Simulation summary

| formula | space group | system | method | volume per atom [A^3/atom] | lab value |
|---|---|---|---|---|---|
| D024 TiPt3 | P6_3/mmc | biaxially strained by +2% in the (0001) plane | PET-OMAD-S (machine-learned potential) | 15 | unstrained TiPt3 (P-3m1): volume 14.61 Å³/atom (diffraction) |